GaP (R-3m), at 8 GPa
functional: LDA
frequency of the lowest Γ-point optical mode (negative values denote imaginary frequencies): 59.64 cm^-1
⟨ε∞⟩: 12.06
direction-averaged n(0): 3.473
experimental value: GaP (F-43m) at ambient pressure: refractive index = 3.31; GaP (zincblende, F-43m) at ambient pressure: electronic permittivity = 9.11 (300 K, derived from refractive index data)

LiK3O2 (Pn-3m), at 4 gigapascals
functional: HSE06
calculated band gap: 3.2 eV

Pb2SnS3 (I4/mmm), -1.5% [001] uniaxial strain
functional: SCAN
average volume per atom: 25 A^3/atom

MoVSe4 (Pc)
functional: SCAN
DOS within ~0.4 eV of EF: 0.594 states/eV per atom
spin polarisation near the Fermi level: 24.90 %
highest spin moment of any atom: 1.723 μ_B

Al2GaYN4 (Cm)
functional: PET-OMat-S (machine-learned potential)
frequency of the lowest Γ-point optical mode (negative values denote imaginary frequencies): 126.6 cm^-1

InAuSe2 (P3m1)
functional: MACE-MPA-0 (machine-learned potential)
average volume per atom: 30 A^3/atom

NbSn4S8Se2 (P3m1)
functional: rev-vdW-DF2
DOS within ~0.4 eV of EF: 0.196 states/eV per atom

Cu2TeBr2 (Pmmm)
functional: LDA
remark: without LO-TO splitting
top zone-centre optical mode: 238 cm^-1

SbB2N3 (Fmm2)
functional: LDA
DOS within ~0.2 eV of EF: 0.069 states/eV per atom

SrLaGaO4 (strontium lanthanum gallate) (I4mm), biaxial ε∥ = +1.5%, (110) plane
functional: HSE06@PBE
calculated band gap: 5.3 eV

Fe2CoPtB4 (Pm)
functional: PBEsol
average volume per atom: 8 A^3/atom

NbN (Fm-3m)
functional: LDA
remark: doubtful: it includes the strain energy of another functional's geometry
ΔHf: -1.4 eV/atom
experimental value: NbN (phase not stated): formation enthalpy = -56.2 kcal/mol (298 K)

CdCu2O4 (I4_1/amd)
functional: SevenNet-0 (machine-learned potential)
average volume per atom: 13 A^3/atom

AsVSe4 (P-6m2)
functional: PBE+D3(BJ)
density: 5.860 g cm⁻³
mean distance to the closest neighbouring atom: 2.572 Å
cell parameter a: 3.356 Å
length of lattice vector c: 12.83 Å
average distance from the As site to its 6 nearest neighbors: 2.644 Å

KCrF3 (potassium trifluorochromate(II)) (C2/m)
functional: PET-OMat-S (machine-learned potential)
average volume per atom: 15 A^3/atom
experimental value: volume = 14.55 Å³/atom (diffraction)

Hf3RuN2 (Cc)
functional: PET-OMat-S (machine-learned potential)
GH: 97.17 GPa
Hill Young's modulus EH: 248.8 GPa